Simulation summary

When a (10-11) film of Ti2Ta (~9 Å thick, outermost Ti replaced by Sc) is calculated with SOGGA, the theoretical Eg is 0.00 eV.
When IrTe5 (space group C2/m) is calculated with HSE06, the theoretical Eg is 0.00 eV.
When tetragonal U2Ru2Sn(100) surface (space group P4/mbm) (11.2 Å thin film) is calculated with r2SCAN+SOC, the theoretical Eg is 0.00 eV.
When monoclinic TaSn2S3Te3 (space group Cm) is calculated with r2SCAN+D3(BJ), the theoretical Eg is 0.00 eV.
We ran HSE06 on tetragonal LaAg2Sn2(100) surface (space group I4/mmm) (4.5 Å thin film) and found that its theoretical Eg is 0.00 eV.
We ran HSE06 on a (10-10) film of YNi2Ge (about 10 Å thick (on the ordered crystal's own axes), with Au for the outermost Ni) and found that its theoretical Eg is 0.00 eV.
We ran HSE12 on the (100) surface of CaB2C2 (space group I4/mcm) (10.7 Å film) and found that its theoretical Eg is 2.12 eV.
We ran LDA on the (10-10) surface of MgIn2 (space group P-62m) (14.5 Å film) and found that its theoretical Eg is 0.00 eV.
When hexagonal Sc2Ni3Si(10-10) surface (space group P63/mmc) (8.6 Å thin film) is calculated with PBEsol, the theoretical Eg is 0.00 eV.
When rhombohedral CaCu3Si3GeO12 (space group R-3) is calculated with HSE06, the theoretical Eg is 4.22 eV.
When tetragonal Fe3Al(100) surface (space group I4/mmm) (8.0 Å thin film) is calculated with HSE06, the theoretical Eg is 0.00 eV. Experimentally, bulk Fe3Al (Fm-3m) has a band gap of 0 eV (metallic, no gap).
When tetragonal Sc2Cu2Sn(100) surface (space group P4/mbm) (10.6 Å thin film) is calculated with HSE06, the theoretical Eg is 0.00 eV.
We ran HSEsol on rhombohedral SrTiSb2 (space group R-3m) and found that its theoretical Eg is 0.00 eV.
We ran HSE06 on tetragonal Y2ZrAs3(100) surface (space group I4/mmm) (8.0 Å thin film) and found that its theoretical Eg is 0.00 eV.
We ran HSEsol on a (010) film of Ga3Al2NP4 (film thickness ~8 Å, plane indexed on the ordered lattice, As replacing the outermost P atoms) and found that its theoretical Eg is 2.10 eV.
We ran B3PW91 on triclinic Pb4Cd2O4Br3Cl (space group P1) and found that its theoretical Eg is 3.55 eV.
We ran r2SCAN on orthorhombic Fr4Zn2Cd2Sb3As (space group Imm2) and found that its theoretical Eg is 0.00 eV.
We ran r2SCAN on orthorhombic MoNi3(001) surface (space group Pmmn) (13.2 Å thin film) and found that its theoretical Eg is 0.00 eV.
We ran HISS on orthorhombic Pb3Sn2SeTe4(100) surface (space group Imm2) (4.5 Å thin film) and found that its theoretical Eg is 1.48 eV.
When orthorhombic Cd2HgO3(010) surface (space group Imm2) (5.4 Å thin film) is calculated with PBEsol, the theoretical Eg is 0.43 eV.
When orthorhombic Sc6Zn5Si(010) surface (space group Cmmm) (21.0 Å thin film) is calculated with HISS, the theoretical Eg is 0.00 eV.
We ran HSE06 on tetragonal W5MoAl2 (space group P-4m2) and found that its theoretical Eg is 0.00 eV.
We ran HSEsol on the (100) surface of In5Al (space group Cmmm) (10.1 Å film) and found that its theoretical Eg is 0.00 eV.
When the (100) surface of HfTa4C5 (space group I4/m) (10.6 Å film) is calculated with PBEsol, the theoretical Eg is 0.00 eV.
When rhombohedral Sc4RhPd2Ga(10-10) surface (space group R-3m) (4.0 Å thin film) is calculated with HSE06, the theoretical Eg is 0.00 eV.
When orthorhombic Cs2CaClI3(010) surface (space group Immm) (15.1 Å thin film) is calculated with HSEsol, the theoretical Eg is 4.58 eV.
When rutile TiO2 (space group P42/mnm) is calculated with evGW0@PBEsol, the theoretical Eg is 3.97 eV. Measurements on it find a band gap of 3.05 eV (rutile).
When triclinic Ag6Ga4Al2Se5S7 (space group P1) is calculated with HSE06, the theoretical Eg is 2.23 eV.
When rhombohedral Sn4CdHg3Se8 (space group R3m) is calculated with r2SCAN+D3(BJ), the theoretical Eg is 0.54 eV.
We ran r2SCAN on tetragonal Ir2PdGa3(101) surface (space group P4/mmm) (14.0 Å thin film) and found that its theoretical Eg is 0.00 eV.
We ran r2SCAN+SOC on Sr3Li2AuSn3 (space group R32) and found that its theoretical Eg is 0.00 eV.
When monoclinic PbGeI4 (space group C2/m) is calculated with HSE06, the theoretical Eg is 2.74 eV.